Calculated properties

| Crystal | Symmetry | System | Functional | Remark | Result | measured |
|---|---|---|---|---|---|---|
| NbMoS4 | P-6m2 | - | rev-vdW-DF2 | - | DOS within ~0.2 eV of EF 0.437 states/eV per atom | - |
| ordered Al0.5Ga0.5As | P-4m2 | using the AlGaP2 cell parameters | PBE | doubtful | average electron effective mass 0.34 m₀ | - |
| ordered Ge0.375Si0.625 | P3m1 | -1.5% equibiaxial strain in (0001), other strain components zero | GW (G0W0@PBE) | - | computed bandgap energy 0.78 eV | - |
| Na2NiO6 | R-3 | using the Na2PdO6 cell parameters | PBE | - | net magnetic moment μ 0.17 μB/atom | - |
| TiCuAl2 | R3m | - | PET-OMat-S (machine-learned potential) | - | elastic constant C44 43.49 GPa; ν_VRH 0.334; isotropic aggregate VP 5.815 km/s; aggregate shear-wave velocity VS 2.905 km/s; Debye temperature from elastic wave velocities 390.7 K | - |
| HfNb2TiO8 | Cmm2 | +3% biaxial strain parallel to (010) | LDA | doubtful | spin polarization near EF 20.66 % | - |
| CdHgSnTe4 | I-4 | - | PET-OMat-S (machine-learned potential) | without LO-TO splitting | highest Γ-point phonon frequency 179 cm⁻¹ | - |
| NbO | Pm-3m | -2% biaxial strain in the (001) plane | PBEsol | - | density 7.615 g/cm3; average distance from each atom to its closest neighbor 2.054 angstrom; smallest first-neighbour distance of niobium 2.054 angstrom; longest Nb–X distance (X = first-shell neighbor) 2.111 angstrom; out-of-plane strain normal to (001) 0.748 % | unstrained NbO (Pm-3m): density 7.3 g/cm³ (X-ray) |
| Be3MgO4 | I-42m | -1% biaxial strain in the (100) plane | MACE-MPA-0 (machine-learned potential) | - | atomic volume 8.1 A^3/atom | - |
| ordered In0.5Al0.5N | R3m | at 6 GPa | GW (G0W0@PBEsol) | - | computed bandgap energy 1.94 eV | In0.5Al0.5N (alloy, wurtzite, P63mc): optical gap 2.56 eV (film, sputtered on sapphire, degenerate n-type 10^20-10^21 cm-3, Burstein-Moss shifted) |
| ordered Hf0.25Zr0.75C | P4/mmm | -0.5% biaxial strain parallel to (001) | PBEsol | - | DOS within ~0.2 eV of EF 0.144 states/eV per atom; E(ε) − E(0) 1.162 meV atom⁻¹; mean in-plane stress σ∥ (positive = tensile) -2.931 GPa | - |
| NaLaSn2O6 | Amm2 | - | PBEsol | doubtful | hole effective mass (harmonic mean over directions) 1.950 m₀ | - |
| Nb3W3Co6Ag | Cm | +6.75% [010]/[001] shear strain | r2SCAN+SOC | - | DOS within ~0.4 eV of EF 1.020 states/eV per atom | - |
| EuSrAl2O5 | P4/mmm | - | PBE+U | - | net magnetic moment μ 0.78 μB/atom | - |
| La2ScAlO6 | P4/mmm | at 7.5 GPa | SevenNet-l3i5 (machine-learned potential) | - | atomic volume 11.7 A^3/atom | - |
| Zr2HfSnTe8 | P2/m | - | PBE | - | density 6.192 g/cm3; average distance from each atom to its closest neighbor 2.903 angstrom; cell parameter along the b axis 8.124 angstrom; β (conventional cell) 90.06 deg; mean bond length between the Hf site and its 6 nearest neighbours 2.886 angstrom | - |
| AlNbO4 | P-4m2 | - | r2SCAN | doubtful | hole effective mass (harmonic mean over directions) 1.073 m₀ | - |
| TiPdGe2 | Pmn21 | - | PET-OMAD-S (machine-learned potential) | - | atomic volume 15.6 A^3/atom | - |
| ordered SnS1.5Se0.5 | P3m1 | at 1 GPa | GLLB-SC | - | computed min. direct gap 1.698 eV | - |
| Zr3Mn2Ni6 | Pmmn | - | PBE | - | largest atomic spin magnetic moment 2.550 μ_B | - |
| FeNi | Pm-3m | - | PBEsol | - | density 8.567 g/cm3; average distance from each atom to its closest neighbor 2.434 angstrom; a 2.811 angstrom; mean bond length between the Ni site and its 8 nearest neighbours 2.434 angstrom | FeNi (tetrataenite, P4/mmm): density 8.275 g/cm³ (calculated from cell) |
| NbMoIr3Co3 | Pm | - | MACE-MPA-0 (machine-learned potential) | - | lowest optical-branch frequency at the BZ center (negative for an imaginary mode) 88.19 cm⁻¹ | - |
| Cs2Sn2Cl3Br3 | Pmm2 | +1.2% biaxial strain parallel to (001) | PBEsol | - | computed min. direct gap 0.455 eV | unstrained CsSnCl1.5Br1.5 (alloy, Pm-3m): band gap 2.26 eV (diffuse reflectance) |
| Li3Ti8O16 | P-4m2 | uniaxial strain ∥ [001]: +3% | PBEsol | - | mean transverse normal strain -0.966 % | - |
| low cristobalite (SiO2) | - | at 5 GPa | PBEsol | - | computed min. direct gap 5.684 eV | SiO2 (P42/mnm) at ambient pressure: optical gap 8.75 eV (single crystal, 290 K, optical absorption threshold) |
| AlGa2As3 | P3m1 | - | GFN1-xTB (tight binding) | without LO-TO splitting | highest Γ-point phonon frequency 327 cm⁻¹ | - |
| WCrO6 | P4/mmm | -1% biaxial strain parallel to (001) | MACE-MPA-0 (machine-learned potential) | - | atomic volume 13.4 A^3/atom | - |
| CoGa3 | P42/mnm | -1% uniaxial strain along [100] | PW91 | - | DOS within ~0.4 eV of EF 0.396 states/eV per atom | - |
| ZrPt3Se5Te3 | P3m1 | +1% biaxial strain in the (0001) plane | PBE+D3(BJ) | - | out-of-plane strain normal to (0001) -1.104 % | - |
| KAuS | Cmcm | - | PBEsol | - | computed bandgap energy 1.92 eV | - |
| Li2MnCoP2 | P-4m2 | -0.5% biaxial strain parallel to (001) | PBE | - | out-of-plane strain normal to (001) 0.331 % | - |
| SnSi5C6 | P3m1 | -3.6% biaxial strain parallel to (10-10) | HSE03 | - | computed bandgap energy 0.82 eV | - |